Relaxed structures from a DFT study of K on Ge's site in GeO2 (P3121)

They can include metastable forms and reference structures, such as a clean host or a free molecule. Learned potentials proposed many of the starting structures, and made any amorphous part.

A periodic cell (Ge23KO48, charge +1), relaxed in HSE06 with forces of up to 0.21 eV/Å left:
72
Lattice="-4.9875 -8.6387 0 -9.9751 0 0 0 0 -11.3487" pbc="T T T"
Ge -8.635 -6.294 -11.299
Ge -1.28 -2.086 -11.209
Ge -6.503 -2.189 -11.113
O -9.204 -4.753 -10.763
O -1.886 -0.521 -10.795
O -3.764 -4.221 -10.444
O -7.388 -0.973 -10.164
O -8.69 -7.313 -9.89
O -6.378 -3.406 -9.906
O -11.168 -3.094 -9.831
K -13.359 -7.408 -9.621
O -8.457 -1.563 -9.422
Ge -2.748 -0.011 -9.356
Ge -10.124 -4.404 -9.305
Ge -5.071 -4.34 -9.291
O -5.78 -5.9 -9.025
O -11.115 -5.733 -8.817
O -3.775 -1.306 -8.828
O -6.588 -8.297 -8.081
O -9.058 -3.833 -8.054
O -11.762 -8.374 -7.793
O -4.354 -3.854 -7.798
Ge -8.337 -2.264 -7.727
Ge -11.018 -6.926 -7.463
Ge -5.946 -6.778 -7.515
Ge -3.583 -2.336 -7.437
O -9.294 -6.985 -7.078
O -1.914 -2.637 -7.098
O -4.309 -6.905 -6.973
O -6.829 -2.58 -6.943
O -9.378 -1.509 -6.521
O -6.822 -6.05 -6.218
O -11.781 -6.003 -6.12
O -4.336 -1.669 -6.015
Ge -10.916 -1.954 -5.832
Ge -8.469 -6.337 -5.719
Ge -13.387 -6.327 -5.59
Ge -6.004 -1.894 -5.57
O -8.995 -4.77 -5.198
O -1.684 -0.508 -5.188
O -4.003 -4.816 -4.882
O -6.523 -0.413 -4.86
O -11.023 -3.022 -4.452
O -13.706 -7.449 -4.292
O -8.658 -7.403 -4.338
O -6.097 -3.031 -4.208
Ge -10.143 -4.427 -3.962
Ge -2.745 -0.144 -3.871
Ge -5.244 -4.449 -3.757
Ge -7.695 -0.038 -3.637
O -11.126 -5.796 -3.508
O -6.366 -5.675 -3.307
O -8.678 -1.423 -3.28
O -3.83 -1.378 -3.209
O -6.824 -8.39 -2.435
O -9.354 -4.051 -2.448
O -11.875 -8.134 -2.178
O -4.386 -3.934 -2.109
Ge -6.281 -6.816 -1.977
Ge -11.064 -6.607 -1.971
Ge -8.794 -2.503 -1.928
Ge -3.99 -2.164 -1.705
O -4.55 -7.006 -1.633
O -9.546 -7.018 -1.256
O -7.241 -2.784 -1.207
O -2.519 -2.834 -0.969
O -11.798 -5.464 -0.853
O -9.833 -1.764 -0.758
Ge -3.39 -4.767 -0.691
O -7.037 -6.111 -0.598
O -4.396 -6.231 -0.45
O -4.986 -1.561 -0.429

A periodic cell (Ge23KO48, net moment 1 μB), relaxed in HSE06 with forces of up to 0.19 eV/Å left:
72
Lattice="-4.9875 -8.6387 0 -9.9751 0 0 0 0 -11.3487" pbc="T T T"
Ge -8.644 -6.187 -11.263
O -1.676 -0.455 -10.806
O -9.018 -4.613 -10.696
O -11.378 -3.224 -10.17
O -8.747 -7.349 -9.965
O -4.107 -6.075 -9.898
O -6.061 -3.047 -9.827
O -11.51 -8.257 -9.636
K -14.108 -8.629 -9.491
Ge -2.744 -0.018 -9.489
Ge -5.094 -4.569 -9.427
Ge -10.013 -4.071 -9.327
O -11.084 -5.511 -9.06
O -9.18 -2.42 -8.977
O -3.736 -1.339 -8.992
O -6.435 -5.465 -8.73
O -11.622 -8.155 -8.332
O -6.678 -8.218 -8.163
O -4.053 -4.004 -8.14
Ge -10.961 -6.528 -7.699
O -9.279 -4.455 -7.646
Ge -3.584 -2.424 -7.637
Ge -6.209 -6.671 -7.508
Ge -8.644 -2.847 -7.369
O -4.541 -6.993 -7.088
O -1.93 -2.557 -7.102
O -6.955 -2.686 -7.014
O -9.483 -7.068 -6.95
O -11.959 -6.118 -6.324
O -4.455 -1.779 -6.273
O -9.407 -1.824 -6.155
O -6.991 -6.111 -6.071
Ge -13.575 -6.364 -5.762
Ge -8.672 -6.234 -5.652
Ge -6.074 -1.99 -5.688
Ge -11.081 -1.934 -5.704
O -4.234 -4.833 -5.231
O -1.678 -0.361 -5.226
O -9.16 -4.679 -5.051
O -6.649 -0.448 -5.127
O -13.69 -7.414 -4.371
O -8.757 -7.29 -4.261
O -11.281 -2.987 -4.324
O -6.177 -3.039 -4.3
Ge -7.688 -8.587 -3.877
Ge -5.177 -4.376 -3.85
Ge -10.242 -4.259 -3.758
Ge -7.654 -0.024 -3.766
O -3.721 -1.284 -3.45
O -11.239 -5.616 -3.344
O -6.233 -5.602 -3.231
O -8.613 -1.358 -3.197
O -4.097 -3.898 -2.559
O -6.736 -8.238 -2.456
O -11.759 -8.15 -2.347
O -9.323 -3.885 -2.33
Ge -3.546 -2.312 -2.078
Ge -6.164 -6.708 -1.89
Ge -11.147 -6.586 -1.901
Ge -8.58 -2.406 -1.806
O -1.927 -2.502 -1.511
O -4.517 -6.898 -1.336
O -9.555 -6.805 -1.268
O -6.963 -2.811 -1.315
O -4.524 -1.665 -0.76
O -12.061 -5.777 -0.647
O -6.998 -6.095 -0.499
O -9.456 -1.69 -0.484
Ge -3.749 -5.797 -0.228
Ge -5.71 -2.777 -0.139
O -4.652 -4.267 -0.017
Ge -11.122 -2.027 -0.028

A periodic cell (Ge23KO48, charge -1), relaxed in HSE06 with forces of up to 0.16 eV/Å left:
72
Lattice="-4.9875 -8.6387 0 -9.9751 0 0 0 0 -11.3487" pbc="T T T"
Ge -8.565 -6.177 -11.3
O -4.361 -4.163 -11.272
Ge -1.24 -2.082 -11.302
Ge -5.973 -1.748 -10.912
O -8.99 -4.614 -10.729
O -1.7 -0.492 -10.732
O -6.453 -0.093 -10.178
O -11.394 -3.29 -10.087
O -8.743 -7.337 -9.999
O -4.144 -6.172 -9.915
O -6.015 -2.951 -9.704
Ge -5.022 -4.494 -9.582
Ge -2.77 -0.009 -9.457
K -9.097 -0.015 -9.43
Ge -10.012 -4.171 -9.342
O -11.006 -5.707 -9.224
O -9.157 -2.505 -8.984
O -6.406 -5.379 -8.854
O -3.757 -1.325 -8.928
O -11.434 -8.563 -8.732
O -6.71 -8.159 -8.164
O -4.014 -4.046 -8.186
Ge -10.974 -6.901 -8.006
Ge -6.243 -6.564 -7.614
O -9.35 -4.518 -7.641
Ge -3.596 -2.478 -7.62
Ge -8.692 -2.912 -7.354
O -9.52 -7.215 -7.065
O -4.635 -6.994 -7.091
O -7.012 -2.798 -6.957
O -1.957 -2.588 -7.034
O -11.997 -6.432 -6.633
O -4.488 -1.862 -6.253
O -7.097 -6.068 -6.196
O -9.444 -1.838 -6.166
Ge -13.548 -6.385 -5.869
Ge -8.767 -6.295 -5.768
Ge -6.109 -2.061 -5.679
Ge -1.128 -1.943 -5.647
O -4.116 -4.832 -5.246
O -6.686 -0.508 -5.167
O -9.174 -4.73 -5.084
O -1.78 -0.414 -5.149
O -13.61 -7.362 -4.417
O -8.82 -7.335 -4.344
O -6.164 -3.086 -4.28
O -11.182 -2.964 -4.237
Ge -5.103 -4.395 -3.862
Ge -12.605 -8.63 -3.789
Ge -7.786 -8.615 -3.793
Ge -10.097 -4.213 -3.703
O -6.177 -5.647 -3.316
O -11.145 -5.529 -3.28
O -3.83 -1.255 -3.231
O -8.625 -1.248 -3.143
O -4.168 -3.868 -2.496
O -6.751 -8.202 -2.442
O -11.635 -8.126 -2.434
O -9.096 -3.784 -2.328
Ge -6.091 -6.686 -1.921
Ge -11.072 -6.576 -1.899
Ge -3.755 -2.304 -1.821
Ge -8.547 -2.236 -1.699
O -4.432 -6.811 -1.405
O -2.089 -2.544 -1.386
O -9.449 -6.778 -1.331
O -6.991 -2.194 -0.948
O -11.976 -5.869 -0.604
O -6.921 -6.066 -0.522
O -9.601 -1.651 -0.458
O -4.509 -1.434 -0.492
Ge -3.679 -5.763 -0.194

A periodic cell (Ge23KO48, charge -2, net moment 1 μB), relaxed in HSE06 with forces of up to 0.25 eV/Å left:
72
Lattice="-4.9875 -8.6387 0 -9.9751 0 0 0 0 -11.3487" pbc="T T T"
Ge -8.567 -6.199 -11.288
O -4.26 -4.173 -11.293
Ge -11.161 -2.113 -11.312
Ge -6.051 -1.813 -11.137
O -9.022 -4.663 -10.677
O -1.65 -0.524 -10.731
O -6.701 -0.277 -10.659
O -11.388 -3.342 -10.135
O -8.717 -7.371 -10.013
O -4.213 -6.183 -9.917
O -6.041 -2.986 -9.869
Ge -5.035 -4.471 -9.634
Ge -2.719 -0.011 -9.459
K -8.975 -0.043 -9.434
Ge -10.032 -4.206 -9.28
O -11.061 -5.649 -9.028
O -9.27 -2.538 -8.924
O -3.717 -1.307 -8.922
O -6.404 -5.339 -8.838
O -11.698 -8.391 -8.287
O -6.656 -8.127 -8.176
O -4.052 -4.008 -8.216
Ge -11.079 -6.864 -7.789
Ge -6.185 -6.533 -7.618
O -9.193 -4.577 -7.59
Ge -3.599 -2.462 -7.63
Ge -8.661 -2.938 -7.336
O -4.575 -6.94 -7.073
O -9.53 -7.171 -6.982
O -6.978 -2.723 -7.01
O -1.959 -2.6 -7.041
O -11.955 -6.159 -6.383
O -4.469 -1.828 -6.252
O -7.03 -6.049 -6.181
O -9.428 -1.895 -6.13
Ge -13.559 -6.319 -5.79
Ge -8.715 -6.229 -5.782
Ge -6.107 -1.976 -5.717
Ge -11.099 -1.98 -5.648
O -4.205 -4.784 -5.228
O -6.707 -0.446 -5.165
O -1.703 -0.421 -5.158
O -9.16 -4.71 -5.032
O -13.679 -7.353 -4.373
O -8.727 -7.28 -4.343
O -11.258 -3.031 -4.265
O -6.207 -3.006 -4.313
Ge -5.169 -4.317 -3.854
Ge -12.658 -8.63 -3.784
Ge -7.716 -8.577 -3.821
Ge -10.18 -4.274 -3.701
O -6.228 -5.558 -3.264
O -3.745 -1.236 -3.283
O -11.196 -5.601 -3.249
O -8.681 -1.265 -3.174
O -4.137 -3.84 -2.552
O -6.685 -8.169 -2.465
O -11.655 -8.183 -2.43
O -9.202 -3.83 -2.331
Ge -11.073 -6.652 -1.861
Ge -6.076 -6.645 -1.911
Ge -3.678 -2.297 -1.88
Ge -8.553 -2.308 -1.766
O -4.414 -6.785 -1.415
O -2.014 -2.529 -1.432
O -9.43 -6.802 -1.337
O -6.945 -2.494 -1.19
O -4.502 -1.493 -0.591
O -6.921 -6.064 -0.506
O -11.938 -5.943 -0.544
O -9.531 -1.709 -0.462
Ge -3.644 -5.792 -0.164

A periodic cell (Ge23KO48, charge -3), relaxed in HSE06 with forces of up to 0.12 eV/Å left:
72
Lattice="-4.9875 -8.6387 0 -9.9751 0 0 0 0 -11.3487" pbc="T T T"
Ge -3.932 -5.921 -11.161
O -4.447 -4.243 -11.018
Ge -10.8 -2.304 -10.899
O -9.367 -4.977 -10.679
O -1.465 -0.684 -10.728
O -6.274 -2.366 -10.181
O -8.461 -7.448 -10.101
O -11.486 -3.604 -9.897
O -4.567 -6.682 -9.763
Ge -5.427 -3.791 -9.636
K -8.006 -0.005 -9.461
Ge -2.407 -0.001 -9.461
Ge -10.415 -4.848 -9.282
O -9.561 -1.957 -9.149
O -6.498 -5.035 -9.022
O -3.467 -1.198 -8.821
O -11.27 -6.268 -8.741
O -6.455 -7.953 -8.194
O -4.38 -3.665 -8.237
Ge -5.809 -6.335 -8.02
O -9.435 -4.397 -7.9
Ge -8.921 -2.72 -7.754
Ge -3.616 -2.298 -7.499
O -6.417 -0.153 -7.472
O -7.205 -2.616 -7.357
Ge -10.98 -7.151 -7.214
O -4.283 -6.61 -7.192
O -9.269 -7.073 -6.938
O -2.095 -2.813 -6.845
O -6.764 -5.895 -6.458
O -9.49 -2.082 -6.215
O -4.571 -1.637 -6.229
Ge -6.348 -1.623 -6.149
O -11.851 -6.249 -5.965
Ge -8.302 -6.244 -5.752
Ge -3.598 -6.198 -5.655
Ge -11.062 -2.251 -5.531
O -4.066 -4.6 -5.182
O -1.475 -0.608 -5.117
O -7.043 -0.407 -5.102
O -9.212 -4.941 -5.015
O -6.29 -2.868 -4.716
O -14.025 -7.316 -4.373
O -8.342 -7.331 -4.372
O -11.194 -3.305 -4.159
Ge -5.208 -3.989 -3.988
Ge -13.035 -8.637 -3.784
Ge -7.396 -8.638 -3.788
Ge -10.194 -4.646 -3.582
O -6.203 -5.334 -3.411
O -9.039 -1.314 -3.187
O -3.344 -1.317 -3.211
O -11.275 -5.765 -2.851
O -4.226 -3.698 -2.553
O -12.018 -8.23 -2.474
O -6.472 -8.026 -2.453
O -9.049 -4.034 -2.392
Ge -6.073 -6.386 -2.037
Ge -8.583 -2.437 -1.911
Ge -3.311 -2.395 -1.823
O -6.861 -2.389 -1.602
Ge -11.332 -7.013 -1.423
O -9.555 -7 -1.344
O -4.504 -6.566 -1.348
O -1.775 -2.746 -1.112
O -7.081 -5.825 -0.722
O -4.277 -1.558 -0.641
O -9.269 -2.035 -0.372
Ge -5.987 -1.484 -0.358
O -12.193 -6.023 -0.215
O -11.404 -8.483 -0.098
Ge -8.602 -6.342 -0.07

A periodic cell (Ge23KO48, charge +3), relaxed in HSE06 with forces of up to 0.49 eV/Å left:
72
Lattice="-4.9875 -8.6387 0 -9.9751 0 0 0 0 -11.3487" pbc="T T T"
Ge -8.646 -6.191 -11.269
Ge -11.101 -1.997 -11.264
O -4.274 -4.398 -10.86
O -1.677 -0.399 -10.875
O -9.384 -4.707 -10.807
O -6.354 -2.665 -10.229
K -10.919 -8.401 -9.952
O -8.579 -7.224 -9.883
O -11.288 -2.972 -9.839
Ge -5.369 -3.993 -9.551
Ge -7.494 -8.515 -9.433
Ge -10.25 -4.277 -9.346
O -6.267 -5.382 -9.02
O -3.656 -1.06 -8.88
O -11.197 -5.657 -8.814
O -8.204 -1.06 -8.762
O -13.158 -8.407 -8.309
O -6.398 -8.053 -8.185
O -9.09 -3.769 -8.156
O -4.393 -3.617 -8.18
O -11.862 -8.264 -7.613
Ge -6.02 -6.444 -7.633
Ge -3.585 -2.213 -7.575
Ge -8.471 -2.312 -7.457
Ge -11.159 -6.616 -7.356
O -1.959 -2.601 -7.104
O -9.513 -7.039 -7.011
O -4.389 -6.534 -7.048
O -6.892 -2.676 -6.836
O -6.966 -5.999 -6.246
O -9.423 -1.711 -6.14
O -4.395 -1.602 -6.148
O -11.921 -5.899 -5.982
Ge -8.565 -6.366 -5.707
Ge -11.079 -2.033 -5.7
Ge -5.983 -1.938 -5.553
Ge -13.573 -6.238 -5.546
O -9.257 -4.844 -5.221
O -1.647 -0.47 -5.173
O -4.123 -4.722 -4.898
O -6.636 -0.447 -4.897
O -11.315 -3.166 -4.383
O -13.774 -7.437 -4.258
O -8.695 -7.408 -4.309
O -6.102 -2.943 -4.119
Ge -10.373 -4.549 -3.94
Ge -2.709 -0.108 -3.867
Ge -7.906 -0.199 -3.773
Ge -5.315 -4.404 -3.715
O -11.287 -5.967 -3.388
O -3.654 -1.514 -3.413
O -6.385 -5.684 -3.321
O -8.908 -1.475 -3.233
O -6.832 -8.339 -2.391
O -9.547 -4.174 -2.441
O -4.222 -4.07 -2.207
O -11.813 -8.427 -2.14
Ge -8.838 -2.68 -1.956
Ge -6.306 -6.763 -1.943
Ge -3.574 -2.348 -1.919
Ge -11.146 -6.657 -1.818
O -7.166 -3.108 -1.608
O -4.637 -6.766 -1.406
O -2.058 -2.714 -1.226
O -9.677 -7.079 -1.057
Ge -3.847 -5.34 -0.854
O -7.213 -0.399 -0.897
O -4.692 -1.616 -0.822
O -12.166 -5.821 -0.693
O -7.103 -5.956 -0.633
Ge -6.335 -2.067 -0.53
O -9.474 -1.961 -0.51

A periodic cell (Ge23KO48, charge +1), relaxed in HSE06 with forces of up to 0.33 eV/Å left:
72
Lattice="-4.9875 -8.6387 0 -9.9751 0 0 0 0 -11.3487" pbc="T T T"
Ge -8.641 -6.235 -11.313
O -4.603 -4.465 -10.971
O -1.634 -0.441 -10.806
O -8.987 -4.676 -10.696
O -11.252 -3.146 -10.154
O -8.846 -7.445 -10.066
O -12.259 -7.54 -9.911
O -13.428 -6.664 -9.919
O -6.174 -2.89 -9.888
Ge -2.786 -0.05 -9.545
Ge -9.929 -4.079 -9.323
Ge -5.279 -4.253 -9.236
K -9.365 -0.202 -9.057
O -11.15 -5.322 -8.973
O -3.71 -1.411 -9.001
O -6.211 -5.643 -8.897
O -9.014 -2.553 -8.919
O -12.007 -7.832 -8.574
O -6.814 -8.205 -8.154
O -4.099 -3.955 -8.037
Ge -11.134 -6.476 -7.721
O -9.091 -4.6 -7.642
Ge -3.505 -2.369 -7.564
Ge -6.236 -6.704 -7.495
Ge -8.532 -2.987 -7.29
O -1.855 -2.556 -7.081
O -9.684 -7.127 -6.994
O -4.61 -7.032 -6.982
O -6.831 -2.751 -6.982
O -12.051 -6.036 -6.303
O -7.098 -6.043 -6.178
O -9.331 -1.877 -6.17
O -4.387 -1.717 -6.219
Ge -8.787 -6.241 -5.779
Ge -13.627 -6.351 -5.682
Ge -10.999 -1.936 -5.672
Ge -6.011 -1.964 -5.649
O -4.273 -4.812 -5.161
O -6.672 -0.432 -5.164
O -1.614 -0.36 -5.231
O -9.188 -4.691 -5.089
O -8.769 -7.32 -4.384
O -13.695 -7.41 -4.299
O -11.237 -2.965 -4.287
O -6.119 -2.961 -4.229
Ge -7.67 -8.56 -3.917
Ge -10.214 -4.27 -3.758
Ge -5.182 -4.338 -3.766
Ge -7.638 -0.036 -3.762
O -11.235 -5.624 -3.398
O -3.681 -1.266 -3.414
O -6.252 -5.566 -3.194
O -8.55 -1.408 -3.215
O -6.719 -8.208 -2.49
O -4.147 -3.884 -2.407
O -11.74 -8.159 -2.343
O -9.275 -3.923 -2.334
Ge -3.434 -2.311 -2.072
Ge -11.112 -6.585 -1.962
Ge -6.148 -6.697 -1.88
Ge -8.518 -2.447 -1.821
O -1.811 -2.489 -1.535
O -9.51 -6.807 -1.36
O -6.879 -2.912 -1.372
O -4.494 -6.848 -1.317
O -11.992 -5.674 -0.74
O -4.378 -1.794 -0.657
O -6.976 -6.125 -0.473
O -9.341 -1.693 -0.486
Ge -3.614 -5.892 -0.178
Ge -5.648 -2.857 -0.195
Ge -11.018 -1.996 -0.046

A periodic cell (Ge23KO48, charge +2, net moment 1 μB), relaxed in DD-RSH-CAM with forces of up to 0.23 eV/Å left:
72
Lattice="-4.9875 -8.6387 0 -9.9751 0 0 0 0 -11.3487" pbc="T T T"
Ge -11.133 -2.022 -11.299
O -6.843 -0.321 -11.037
O -9.346 -4.783 -10.83
O -4.207 -4.565 -10.819
O -1.674 -0.459 -10.789
K -14.069 -7.892 -10.18
O -8.722 -7.356 -10.025
O -6.242 -2.868 -9.998
O -11.214 -3.035 -9.922
Ge -7.673 -8.584 -9.471
Ge -5.225 -4.146 -9.479
Ge -10.201 -4.327 -9.412
O -6.154 -5.508 -9.013
O -3.645 -1.227 -8.893
O -11.145 -5.643 -8.842
O -8.24 -1.073 -8.549
O -11.476 -8.399 -8.177
O -6.589 -8.055 -8.244
O -9.079 -3.787 -8.226
O -4.238 -3.774 -8.138
O -7.794 -0.035 -7.766
Ge -11.009 -6.792 -7.575
Ge -6.12 -6.525 -7.616
Ge -3.561 -2.308 -7.564
Ge -8.457 -2.431 -7.409
O -9.388 -6.965 -7.058
O -4.492 -6.688 -7.121
O -1.954 -2.598 -7.046
O -6.91 -2.783 -6.777
O -11.931 -6.278 -6.229
O -6.976 -6.01 -6.233
O -9.438 -1.812 -6.155
O -4.415 -1.71 -6.194
Ge -13.555 -6.368 -5.711
Ge -8.577 -6.31 -5.692
Ge -11.069 -2.014 -5.68
Ge -5.98 -1.988 -5.567
O -9.212 -4.795 -5.2
O -1.698 -0.492 -5.167
O -4.046 -4.855 -5.003
O -6.656 -0.517 -5.025
O -13.768 -7.492 -4.43
O -8.655 -7.376 -4.342
O -11.21 -3.079 -4.338
O -5.939 -2.987 -4.154
Ge -10.196 -4.373 -3.858
Ge -2.693 -0.057 -3.855
Ge -5.162 -4.438 -3.8
Ge -7.764 -0.08 -3.789
O -11.173 -5.713 -3.423
O -6.278 -5.61 -3.297
O -3.664 -1.391 -3.314
O -8.75 -1.369 -3.243
O -6.769 -8.244 -2.455
O -9.28 -3.95 -2.461
O -11.912 -8.164 -2.382
O -4.17 -4.016 -2.26
Ge -11.186 -6.661 -1.998
Ge -6.296 -6.687 -1.95
Ge -8.68 -2.445 -1.909
Ge -3.624 -2.283 -1.878
O -4.667 -6.657 -1.355
O -9.665 -6.966 -1.302
O -7.065 -2.655 -1.348
O -2.095 -2.669 -1.247
Ge -3.777 -5.25 -0.95
O -12.139 -5.753 -0.864
O -7.17 -6.046 -0.638
O -9.543 -1.8 -0.554
O -4.596 -1.702 -0.623
Ge -6.209 -1.912 -0.065
Ge -8.75 -6.289 -0.018

A periodic cell (Ge23KO48, charge +1), relaxed in DD-RSH-CAM with forces of up to 0.18 eV/Å left:
72
Lattice="-4.9875 -8.6387 0 -9.9751 0 0 0 0 -11.3487" pbc="T T T"
Ge -8.636 -6.305 -11.296
Ge -1.321 -2.125 -11.202
Ge -6.519 -2.203 -11.099
O -1.894 -0.583 -10.755
O -9.205 -4.801 -10.728
O -3.768 -4.268 -10.459
O -7.34 -1.005 -10.112
O -8.646 -7.339 -9.927
O -6.332 -3.428 -9.943
O -11.146 -3.137 -9.857
K -13.366 -7.446 -9.632
O -8.403 -1.58 -9.39
Ge -2.729 -0.009 -9.355
Ge -10.107 -4.407 -9.3
Ge -5.042 -4.338 -9.307
O -5.732 -5.873 -8.993
O -11.078 -5.708 -8.776
O -3.751 -1.261 -8.79
O -6.579 -8.25 -8.117
O -9.054 -3.804 -8.082
O -11.81 -8.304 -7.789
O -4.364 -3.794 -7.841
Ge -8.346 -2.264 -7.719
Ge -11.039 -6.89 -7.451
Ge -5.934 -6.767 -7.524
Ge -3.606 -2.308 -7.437
O -1.961 -2.6 -7.086
O -9.345 -6.975 -7.05
O -4.335 -6.874 -6.938
O -6.875 -2.543 -6.895
O -9.429 -1.53 -6.576
O -6.851 -6.109 -6.25
O -11.813 -6.007 -6.124
O -4.378 -1.683 -6.035
Ge -10.93 -1.968 -5.854
Ge -8.469 -6.373 -5.73
Ge -13.394 -6.333 -5.583
Ge -6.01 -1.908 -5.551
O -8.952 -4.827 -5.183
O -1.691 -0.573 -5.155
O -4.015 -4.865 -4.845
O -6.535 -0.466 -4.818
O -10.95 -3.061 -4.526
O -8.621 -7.447 -4.381
O -13.658 -7.463 -4.314
O -6.032 -3.037 -4.211
Ge -10.088 -4.43 -3.985
Ge -2.725 -0.153 -3.866
Ge -5.22 -4.443 -3.736
Ge -7.678 -0.026 -3.622
O -11.039 -5.785 -3.517
O -6.333 -5.637 -3.264
O -8.654 -1.369 -3.204
O -3.776 -1.365 -3.169
O -6.815 -8.336 -2.472
O -9.324 -4.002 -2.5
O -11.866 -8.068 -2.211
O -4.375 -3.919 -2.11
Ge -6.28 -6.797 -1.98
Ge -11.063 -6.566 -1.991
Ge -8.819 -2.484 -1.917
Ge -4.001 -2.166 -1.706
O -4.571 -6.981 -1.639
O -9.587 -6.961 -1.228
O -7.319 -2.758 -1.142
O -11.844 -5.432 -0.943
O -2.584 -2.832 -0.915
O -9.92 -1.83 -0.788
Ge -3.41 -4.768 -0.709
O -7.066 -6.151 -0.617
O -4.405 -6.209 -0.483
O -5.039 -1.607 -0.474

A periodic cell (Ge23KO48, net moment 1 μB), relaxed in DD-RSH-CAM with forces of up to 0.23 eV/Å left:
72
Lattice="-4.9875 -8.6387 0 -9.9751 0 0 0 0 -11.3487" pbc="T T T"
Ge -8.659 -6.199 -11.266
O -1.646 -0.516 -10.756
O -8.988 -4.66 -10.637
O -11.305 -3.245 -10.183
O -8.697 -7.393 -10.029
O -4.115 -6.033 -9.902
O -5.995 -3.053 -9.857
O -11.523 -8.22 -9.558
Ge -2.713 -0.022 -9.489
K -14.119 -8.623 -9.449
Ge -5.085 -4.556 -9.428
Ge -9.986 -4.08 -9.319
O -11.04 -5.51 -9.05
O -9.147 -2.443 -8.99
O -3.686 -1.306 -8.939
O -6.392 -5.428 -8.7
O -11.694 -8.073 -8.29
O -6.667 -8.152 -8.204
O -4.04 -3.959 -8.187
Ge -10.987 -6.503 -7.69
O -9.312 -4.407 -7.637
Ge -3.588 -2.414 -7.629
Ge -6.208 -6.643 -7.513
Ge -8.656 -2.831 -7.383
O -4.573 -6.963 -7.061
O -1.971 -2.546 -7.059
O -7 -2.675 -6.978
O -9.529 -7.018 -6.94
O -12 -6.101 -6.356
O -4.5 -1.825 -6.296
O -9.444 -1.828 -6.203
O -7.035 -6.138 -6.108
Ge -13.58 -6.372 -5.766
Ge -8.684 -6.258 -5.654
Ge -6.086 -2.018 -5.684
Ge -11.081 -1.944 -5.706
O -4.235 -4.876 -5.209
O -1.681 -0.401 -5.21
O -6.635 -0.506 -5.088
O -9.177 -4.74 -5.031
O -13.638 -7.441 -4.416
O -8.73 -7.331 -4.303
O -6.144 -3.078 -4.331
O -11.21 -2.982 -4.336
Ge -7.676 -8.603 -3.887
Ge -5.146 -4.378 -3.85
Ge -10.216 -4.252 -3.759
Ge -7.627 -0.021 -3.769
O -3.665 -1.291 -3.422
O -11.226 -5.555 -3.297
O -6.161 -5.6 -3.214
O -8.554 -1.329 -3.158
O -4.082 -3.872 -2.588
O -6.744 -8.202 -2.496
O -11.755 -8.082 -2.394
O -9.299 -3.839 -2.367
Ge -3.522 -2.323 -2.076
Ge -6.18 -6.705 -1.902
Ge -11.186 -6.544 -1.896
Ge -8.568 -2.394 -1.81
O -1.939 -2.492 -1.468
O -4.583 -6.92 -1.281
O -6.989 -2.806 -1.281
O -9.633 -6.742 -1.226
O -4.527 -1.741 -0.782
O -12.15 -5.792 -0.679
O -7.065 -6.103 -0.569
O -9.465 -1.719 -0.509
Ge -3.804 -5.814 -0.226
Ge -5.705 -2.834 -0.172
O -4.727 -4.329 -0.072
Ge -11.095 -2.048 -0.019

A periodic cell (Ge23KO48, charge -1), relaxed in DD-RSH-CAM:
72
Lattice="-4.9875 -8.6387 0 -9.9751 0 0 0 0 -11.3487" pbc="T T T"
Ge -8.576 -6.186 -11.29
O -4.398 -4.19 -11.275
Ge -1.248 -2.115 -11.294
Ge -5.977 -1.736 -10.901
O -8.971 -4.651 -10.685
O -1.684 -0.559 -10.688
O -6.415 -0.1 -10.166
O -11.346 -3.331 -10.106
O -8.686 -7.365 -10.036
O -4.154 -6.148 -9.908
O -5.956 -2.93 -9.711
Ge -5.003 -4.471 -9.584
Ge -2.737 -0.006 -9.457
K -9.074 -0.008 -9.44
Ge -9.993 -4.185 -9.34
O -10.945 -5.725 -9.217
O -9.161 -2.512 -8.998
O -3.698 -1.292 -8.889
O -6.359 -5.331 -8.831
O -11.396 -8.552 -8.747
O -6.692 -8.087 -8.21
O -3.994 -4.002 -8.23
Ge -10.974 -6.909 -8.018
Ge -6.248 -6.527 -7.622
O -9.39 -4.477 -7.642
Ge -3.603 -2.464 -7.629
Ge -8.724 -2.899 -7.381
O -9.557 -7.174 -7.047
O -4.683 -6.947 -7.047
O -7.078 -2.766 -6.953
O -2.008 -2.58 -6.988
O -12.053 -6.489 -6.708
O -4.546 -1.894 -6.309
O -7.145 -6.06 -6.246
O -9.497 -1.856 -6.22
Ge -13.544 -6.404 -5.874
Ge -8.768 -6.32 -5.764
Ge -6.13 -2.089 -5.705
Ge -1.138 -1.969 -5.642
O -4.064 -4.881 -5.199
O -9.209 -4.801 -5.063
O -6.673 -0.574 -5.122
O -1.78 -0.476 -5.108
O -13.555 -7.399 -4.463
O -8.774 -7.376 -4.385
O -6.13 -3.147 -4.36
O -11.113 -2.983 -4.255
Ge -5.072 -4.399 -3.873
Ge -12.575 -8.632 -3.788
Ge -7.765 -8.624 -3.789
Ge -10.064 -4.219 -3.693
O -6.113 -5.635 -3.3
O -11.114 -5.474 -3.2
O -3.788 -1.229 -3.183
O -8.571 -1.215 -3.098
O -11.629 -8.062 -2.473
O -6.75 -8.149 -2.477
O -4.202 -3.812 -2.516
O -9.042 -3.741 -2.378
Ge -6.105 -6.665 -1.925
Ge -11.098 -6.551 -1.87
Ge -3.764 -2.294 -1.815
Ge -8.546 -2.221 -1.696
O -4.49 -6.795 -1.349
O -9.511 -6.745 -1.272
O -2.141 -2.555 -1.334
O -7.049 -2.14 -0.873
O -6.977 -6.072 -0.57
O -12.047 -5.896 -0.61
O -9.652 -1.698 -0.505
O -4.55 -1.47 -0.51
Ge -3.717 -5.765 -0.175
